formula  symmetry  system  method  remark  result  experiment
tetragonal Hf3SrBa2O9  No. 123  -  PBE0  -  calculated smallest direct gap 6.201 eV  -
orthorhombic ZnSr2P2  No. 72  -  PBE+D3  -  formation energy -0.97 eV/atom  -
CdS  P63mc  on the lattice of CdSe  PW91  -  calculated smallest direct gap 0.871 eV  unstrained CdS (P63mc): band gap 2.42 eV
wurtzite MnO  P63mc  no spin  DFT-PBEsol  -  density of states within about 0.4 eV of the Fermi level 0.809 states/eV per atom  -
trigonal VTiBa2S6  No. 164  -0.75% uniaxial strain along [11-20]  PET-OMAD-S (machine-learned potential)  -  volume 21.2 Å³/atom  -
monoclinic Re2La3O10  No. 12  -0.75% biaxial strain in the (001) plane  LAK  -  net magnetic moment 0.07 μB/atom  -
ZrGeO4  Cmmm  -  DFT-PBEsol  -  elastic Debye temperature 646.5 K  -
indium(II) sulfide  -  nanosheet, on the lattice of InSe  DFT-PBE  -  ionization energy 6.13 eV  -
α-lanthanum metal  -  -  DFT-PBEsol  doubtful  mean Fermi velocity 2.468 10⁵ m/s  -
La2FeAlO6  P4/mmm  -  DFT-r2SCAN  doubtful  largest spin moment on one atom 4.118 μB  -
GST-124  -  nanosheet  HSE06@PBE  doubtful  electron affinity 3.96 eV  -
Mg3SeTe2  P3m1  -0.5% biaxial strain in the (0001) plane  DFT-PBEsol  -  calculated smallest direct gap 1.786 eV  -
BiSb3Se3Te3  -  sheet, +2% uniaxial strain in its plane, at right angles to a shortest lattice vector  HSE06@PBE  doubtful  ionization energy 5.69 eV  -
cubic InY3N4  No. 221  -  DFT (LDA)  -  density 6.642 g/cm³; mean distance to the nearest neighbour 2.391 Å; lattice constant a 4.783 Å; mean distance from the Y site to its 6 nearest neighbours 2.391 Å  -
monoclinic InZn2AgSe4  No. 8  -  MACE-MPA-0 (machine-learned potential)  -  volume 26.3 Å³/atom  -
rhombohedral Al2GaIn4P7  No. 160  -  DFT (LDA)  -  calculated band gap 0.84 eV  -